At the r2SCAN+rVV10 level, Ag1 Cl6 Os1 Tl1 [C2, No. 5] shows a computed smallest direct gap of 0.47 eV and a computed band gap with SOC of 0.26 eV.
According to GW (G₀W₀@r2SCAN), Bi1 Rh1 Se1 [P2₁3, No. 198] has a computed smallest direct gap of 0.93 eV, a computed band gap with SOC of 0.48 eV and a computed minimum direct band gap with spin-orbit coupling of 0.86 eV.
At the GW (G₀W₀@r2SCAN) level, Ag1 Cd1 In1 S3 [Cm, No. 8] shows a computed smallest direct gap of 1.50 eV, a computed band gap with SOC of 1.49 eV and a computed minimum direct band gap with spin-orbit coupling of 1.49 eV.
At the r2SCAN+rVV10 level, Cl6 K1 Pu1 [C2/m, No. 12] shows a computed smallest direct gap of 1.03 eV.
At the G₀W₀@HSE06 level, caesium silver antimony chloride double perovskite [Fm3̄m, No. 225] (structure from r2SCAN with the rVV10 vdW correction) shows a computed smallest direct gap of 4.24 eV.
At the HSE06 level, fluorite americium(IV) oxide shows a computed smallest direct gap of 1.24 eV.
According to revTPSS, layered caesium antimony iodide has a computed smallest direct gap of 1.61 eV.
At the GW (G₀W₀@r2SCAN) level, Ag2 Ge1 Hg1 S3 Se1 [Cm, No. 8] shows a computed smallest direct gap of 1.13 eV, a computed band gap with SOC of 1.12 eV and a computed minimum direct band gap with spin-orbit coupling of 1.12 eV.
At the HSE06 level, Ga1 Mo4 Se8 [F4̄3m, No. 216] shows a computed smallest direct gap of 1.13 eV.
At the G₀W₀@r2SCAN, plus r2SCAN's shift by spin-orbit coupling level, skutterudite cobalt triarsenide [Im3̄, No. 204] (geometry optimized with r2SCAN) shows a computed smallest direct gap of 0.33 eV. In the lab, CoAs3 (Im-3) shows a band gap of 0.25 eV (skutterudite, approximate).
At the GW (G₀W₀@r2SCAN) level, Au2 Ba1 S2 [I4₁/amd, No. 141] shows a computed smallest direct gap of 2.98 eV. Experimentally, Au2 Ba1 S2 (I41/amd) has an optical gap of 2.49 eV (at an unstated temperature).
According to GW (G₀W₀@r2SCAN), Ca1 O4 Y1 [Cm, No. 8] has a computed smallest direct gap of 2.46 eV and a computed band gap with SOC of 2.38 eV.